Calculated properties

crystal & symmetry & case & method & remark & result & measured \\
\hline
In$_2$Ni$_3$Sn$_3$ & R$\bar{3}$m & - & DFT (r2SCAN) & - & density of states within about 0.2 eV of the Fermi level 0.486 states/eV per atom & - \\
BiIrTi$_6$ & Pm$\bar{3}$ & 6 GPa & r2SCAN+SOC & - & density of states within about 0.2 eV of the Fermi level 0.973 states/eV per atom & - \\
IrPd$_2$ & I4/mmm & 8 GPa & mTASK & - & density of states within about 0.2 eV of the Fermi level 1.567 states/eV per atom; mean Fermi velocity 3.613 10⁵ m/s & - \\
CoFe$_4$Pt$_3$ & C2/m & - & DFT (r2SCAN) & - & density of states within about 0.2 eV of the Fermi level 0.602 states/eV per atom; spin polarisation near the Fermi level -64.66 %; largest spin moment on one atom 3.307 μB & - \\
NaCl-type cupric oxide & - & - & DFT (r2SCAN) & - & density of states within about 0.2 eV of the Fermi level 0.723 states/eV per atom; mean Fermi velocity 4.687 10⁵ m/s; shear modulus (Hill average) 41.29 GPa; Young's modulus (Hill average) 116.1 GPa; elastic constant C11 238.2 GPa; elastic constant C12 187.9 GPa & CuO (C2/c): shear modulus 47 GPa (polycrystal, measured elastic data extrapolated to full density), Young's modulus 125 GPa (polycrystal, measured elastic data extrapolated to full density) \\
AgIn$_4$Ta$_5$ & P4/mmm & 16 GPa & LAK & - & density of states within about 0.2 eV of the Fermi level 0.464 states/eV per atom & - \\
Co$_3$GaMg$_2$ & R$\bar{3}$m & - & optB88-vdW+SOC & - & density of states within about 0.2 eV of the Fermi level 0.887 states/eV per atom; largest spin moment on one atom 1.262 μB; largest orbital moment on one atom, in size 0.084 μB & - \\
ReV & P2$_1$/m & sheared by +1.5% between the [010] and [100] axes & MVS & - & density of states within about 0.2 eV of the Fermi level 0.517 states/eV per atom; mean Fermi velocity 5.373 10⁵ m/s & - \\
Ni$_2$PtRu$_6$ & P$\bar{3}$m1 & 6 GPa & DFT (LDA) & - & density of states within about 0.2 eV of the Fermi level 1.202 states/eV per atom & - \\
Co6Rh & C2/m & - & DFT (r2SCAN) & - & density of states within about 0.2 eV of the Fermi level 0.769 states/eV per atom; spin polarisation near the Fermi level -64.56 %; largest spin moment on one atom 1.989 μB & - \\
Cu5SnSi & P4/mmm & -3% uniaxial strain along [110], other dimensions held & MS1 & - & density of states within about 0.2 eV of the Fermi level 0.270 states/eV per atom & - \\
Cd$_2$Nb$_5$ & I4/mmm & cell parameters taken from Nb$_5$Au$_2$ & DFT-PBEsol & - & density of states within about 0.2 eV of the Fermi level 0.767 states/eV per atom & - \\
C$_2$Nb$_3$P$_2$Sc & P3m1 & uniaxially strained by +1% along [1$\bar{1}$00], zero transverse strain & DFT (r2SCAN) & - & density of states within about 0.2 eV of the Fermi level 0.220 states/eV per atom; energy relative to the unstrained cell 1.481 meV/atom; uniaxial stress, positive in tension 3.373 GPa & - \\
Ga$_4$Pd$_2$Sc & R$\bar{3}$m & +2% [11$\bar{2}$0] uniaxial strain & vdW-DF-C09 & - & density of states within about 0.2 eV of the Fermi level 0.356 states/eV per atom & - \\
La$_2$P$_2$Pt & P6$_3$/mmc & cell parameters taken from La$_2$PtAs$_2$ & MS0 & - & density of states within about 0.2 eV of the Fermi level 0.131 states/eV per atom & - \\
CoRuSi$_3$V & Pmm2 & - & vdW-DF-cx & - & density of states within about 0.2 eV of the Fermi level 0.537 states/eV per atom & - \\
CrIr & P4/mmm & - & r2SCAN+SOC & doubtful: a missing or small moment may come from starting with too little spin, or none & density of states within about 0.2 eV of the Fermi level 0.849 states/eV per atom & - \\
InMn$_2$Pd & F$\bar{4}$3m & - & MS-PBEl & - & density of states within about 0.2 eV of the Fermi level 0.456 states/eV per atom; mean Fermi velocity 4.936 10⁵ m/s; spin polarisation near the Fermi level -5.46 %; largest spin moment on one atom 3.936 μB & - \\
Pd$_5$Ti$_3$ & P4/mmm & 15 GPa & vdW-DF3-opt1 & - & density of states within about 0.2 eV of the Fermi level 0.630 states/eV per atom & - \\
CoRu$_3$Si$_5$W & P4mm & - & DFT (LDA) & - & density of states within about 0.2 eV of the Fermi level 0.478 states/eV per atom & - \\
CCrFe$_2$Sn & P4/mmm & (001) plane strained biaxially by +2% & r2SCAN+SOC & - & density of states within about 0.2 eV of the Fermi level 0.716 states/eV per atom; largest spin moment on one atom 1.853 μB; largest orbital moment on one atom, in size 0.035 μB & - \\
Al$_4$Cu$_3$GeLa$_2$ & P$\bar{4}$m2 & - & mBEEF & - & density of states within about 0.2 eV of the Fermi level 0.393 states/eV per atom & - \\
CuGa$_4$Ni$_5$ & P4/mmm & - & revTPSS & - & density of states within about 0.2 eV of the Fermi level 0.471 states/eV per atom & - \\
Mo7Ni & Im-3m & on the lattice of Ta7Ni & DFT-PBEsol & - & density of states within about 0.2 eV of the Fermi level 0.984 states/eV per atom; largest spin moment on one atom 0.000 μB & - \\